Computed values

crystal; space group; system; method; result; measured
monoclinic NbS₈SnTi₂; P2/m; -; HSE06+D3(BJ); density of states within about 0.4 eV of the Fermi energy 0.223 states/eV per atom; -
monoclinic In₂SSe; Cm; -; rev-vdW-DF2; computed bandgap 0.78 eV; -
cubic CuFe₃O; Pm3̄m; -; r2SCAN; ΔH_f -0.14 eV/atom; -
orthorhombic BaMg₂O₃; Immm; -; r2SCAN; V/N 13.2 Å3/atom; -
tetragonal Ba₂GaIn₃Ir₄; P4̄m2; -; PET-OMat-S (machine-learned potential); ΔH_f -0.23 eV/atom; -
cubic Co₂GeMn; Fm3̄m; -1% equibiaxial strain in (111); HSE06; magnetic moment per atom 1.33 Bohr magnetons per atom; unstrained Co2GeMn (Fm-3m): saturation moment per atom 1.278 μB (saturation magnetisation)
trigonal MoReS₄; P3̄m1; external pressure of 1 GPa; rev-vdW-DF2; V/N 17.3 Å3/atom; -
monoclinic Cs₃F₂H₄K₃; C2; -; PBEsol; ΔH_f -1.01 eV/atom; -